VTaO5 (Pm, #6); PBEsol; average volume per atom: 12.3 Å³/atom; vs experiment: VTaO5 (Pnma): volume 16.19 Å³/atom (diffraction)
VZrSi2 (Pmc21, #26); PBE; average volume per atom: 15.7 Å³/atom
Ti2CuAl (Pmmm); PET-OMat-S (machine-learned potential); average volume per atom: 15.2 Å³/atom
GeGa2Te4 (I-4m2, #119); PBEsol; average volume per atom: 26.5 Å³/atom